orthorhombic InSc4N5 in Immm | DFT-PBEsol | heat of formation -1.62 eV atom⁻¹
trigonal SnSi7 in P3m1, -1.6% axial strain in the [1-100] direction | WC | D(E) averaged from about 0.2 eV below to about 0.2 eV above EF 0.099 states/eV per atom
CsK2TlCl4 in P2/m, +1.6% biaxial strain in the (001) plane | DFT (r2SCAN) | longest Tl–neighbour distance in the first coordination sphere 3.304 Å | relative change in the (001) interplanar spacing -1.921 %
chalcopyrite silver aluminum sulfide | DFT-PBEsol | average volume per atom 20.7 Å³ per atom [lab value: volume = 20.80 Å³/atom (diffraction)]